According to DFT-HSE06, MgAl2SnO6 (space group R3) (+1.5% biaxial strain in the (0001) plane, other dimensions held) has a computed band-gap energy of 4.90 eV. According to DFT-PBEsol, As8B3Ga5 (space group R3m) (remark: doubtful: the gap is so narrow that the bands may be crossed or inverted) has a computed band-gap energy of 0.13 eV. According to GLLB-SC, half-Heusler PdSnTi (space group F-43m) has a computed band-gap energy of 0.55 eV. According to DFT-HSE06, MgGePAs (space group I212121) (on the lattice of MgSnPAs) has a computed band-gap energy of 1.31 eV. According to DFT-HSE06, GaSb (space group Pa-3) has a computed band-gap energy of 0.00 eV. When GaSb (zincblende, F-43m) is measured, the band gap is 0.73 eV (300 K). According to r2SCAN+D3(BJ), monoclinic Cu2GeS3 has a computed band-gap energy of 0.50 eV. Measurements on it find a band gap of 1.59 eV (exciton photoluminescence). At the B1WC level, GeSi7 (space group Pmm2) shows a computed band-gap energy of 1.17 eV. At the DFT-HSE06 level, Ge2Sn5C (space group Pmm2) shows a computed band-gap energy of 0.00 eV. According to DD-RSH-CAM, F2NbS2 (space group P-1) (at 2 gigapascals) has a computed band-gap energy of 3.41 eV. According to rVV10, In2Ga6Se7S (space group P3m1) (+1% biaxial strain in the (0001) plane, other dimensions held) (remark: doubtful: the gap is so narrow that the bands may be crossed or inverted) has a computed band-gap energy of 0.08 eV. At the DFT-HSE06 level, Cu2LaMg (space group Fm-3m) (+2.4% biaxial strain parallel to (111)) shows a computed band-gap energy of 0.00 eV. At the r2SCAN+D3(BJ) level, AuCa2Pd (space group Immm) shows a computed band-gap energy of 0.00 eV. At the DFT-r2SCAN level, AlCLaTi2 (space group P4/mmm) shows a computed band-gap energy of 0.00 eV. At the GLLB-SC level, HgMg3SeTe3 (space group P3m1) shows a computed band-gap energy of 1.45 eV. At the DFT-HSE06 level, Al2Ge2O8Sr (space group P-3) shows a computed band-gap energy of 5.75 eV. According to DFT-HSE06, B2Co2Mo (space group I4/mmm) (in the NbCo2B2 lattice) has a computed band-gap energy of 0.00 eV. At the DFT-PBEsol level, FeGeK2Te4 (space group I-42m) (uniaxial strain ∥ [001]: +1%) (remark: doubtful: the gap is so narrow that the bands may be crossed or inverted) shows a computed band-gap energy of 0.03 eV. At the DFT-HSE06 level, Sr4Zn (space group I4/m) shows a computed band-gap energy of 0.00 eV. At the TPSSh level, CdMgSSe (space group P3m1) (at 8 gigapascals) shows a computed band-gap energy of 2.49 eV. At the PBEsol+DMFT level, YRh3B2 (space group P6/mmm) shows a computed band-gap energy of 0.00 eV. According to DFT-r2SCAN, La2PtPdP2 (space group P-6m2) (-1% biaxial strain in the (0001) plane) has a computed band-gap energy of 0.00 eV. At the DFT-PBEsol level, AlLaSe2 (space group Pmn21) shows a computed band-gap energy of 1.02 eV. According to DFT-HSE06, Pb2Ru (space group I4/mcm) (at 3 gigapascals) has a computed band-gap energy of 0.00 eV. According to r2SCAN+D3(BJ), Ag2SnZn (space group I-4m2) has a computed band-gap energy of 0.00 eV.